Simulation summary

SevenNet-l3i5 (machine-learned potential) predicts that HfVN2 (P-6m2, hexagonal) has a mean atomic volume of 10 Å3/atom.

GFN1-xTB (tight binding) gives Si2GeN4 (P21/m) (+1% uniaxial strain along [100]) a theoretical bandgap energy of 3.6 eV.

PBE+D3 predicts that LaAlSi (I41md) (+2% biaxial strain in the (001) plane) has a theoretical bandgap energy of 0.0 eV.

rev-vdW-DF2 predicts that Sn2Pd (I4/mmm) has a formation enthalpy of -0.3 eV/atom. Experiment gives Sn2Pd (I41/acd) a formation enthalpy of -150 kJ/mol (at 300 K, by direct drop calorimetry).